First-principles data

Q: What does DFT-r2SCAN give for Cs<sub>2</sub>Cr<sub>4</sub>O<sub>7</sub> in Cm, No. 8?
A: The largest local magnetic moment (spin contribution) is 3.040 μ_B.

Q: What does PBE+D3(BJ) give for NbMo2ReS8 in P-6m2 (-0.8% biaxial strain in the (0001) plane) (remark: doubtful)?
A: The largest local magnetic moment (spin contribution) is 0.336 μ_B.

Task: estimate the DFT-r2SCAN result for Pb5HfCr4O15 in Cmm2.
Answer: largest local magnetic moment (spin contribution) 2.800 μ_B

Experimentally, Ni3TeO6 (R3) has an ordered moment of 2.03 μB (for Ni, neutron powder diffraction).
Task: estimate the PBE0 result for Ni<sub>3</sub>TeO<sub>6</sub> in R3, No. 146.
Answer: largest local magnetic moment (spin contribution) 1.717 μ_B

Task: estimate the LAK result for CoFe<sub>2</sub>O<sub>4</sub> in Fd-3m, No. 227 ((001) biaxial strain, ε = +0.5%) (remark: doubtful: the cell isn't fully relaxed).
Answer: largest local magnetic moment (spin contribution) 4.159 μ_B, E(ε) − E(0) -178.4 meV/atom and mean in-plane stress σ<sub>∥</sub> (positive = tensile) 1.471 GPa

Q: What does DFT-PBE give for ScNiSi in Pnma, No. 62?
A: The largest local magnetic moment (spin contribution) is 0.000 μ_B.

Task: estimate the DFT-r2SCAN result for K<sub>3</sub>V<sub>2</sub>F<sub>9</sub> in P-62c, No. 190.
Answer: largest local magnetic moment (spin contribution) 1.870 μ_B

Task: estimate the PBE+U result for CoTlFeO4 in Pnma.
Answer: largest local magnetic moment (spin contribution) 4.280 μ_B